Calculated properties

At the HISS level, GaBNSb (P3m1) (biaxial ε∥ = +3.6%, (0001) plane) shows a calculated band gap of 0.00 eV.
According to r2SCANh, Ba4N2HI (R-3m) (+2.25% strain applied along the [0001] axis) has a calculated band gap of 2.02 eV.
According to PBE0, NaYRuH6 (F-43m) has a calculated band gap of 4.71 eV.
At the HISS level, Ga4Al3P7 (R3m) (lattice fixed to that of Ga4Al3As7) shows a calculated band gap of 2.57 eV.
At the r2SCAN0 level, ordered Sn0.5Ge0.5O2 (I-4m2) (biaxial ε∥ = -1%, (001) plane) shows a calculated band gap of 4.36 eV.
In experiments on unstrained Ba3Lu4O9 (R3), the band gap is 5.64 eV (powder, diffuse reflectance). At the HSE level, Ba3Lu4O9 (R3) (+1.5% strain along the [1-100] axis, no transverse cell relaxation) shows a calculated band gap of 4.93 eV.
At the HSE level, HfGeO4 (Pmmm) shows a calculated band gap of 3.00 eV.
According to DFT-LDA, ordered In0.25Al0.75P0.5As0.5 (Amm2) has a calculated band gap of 0.86 eV.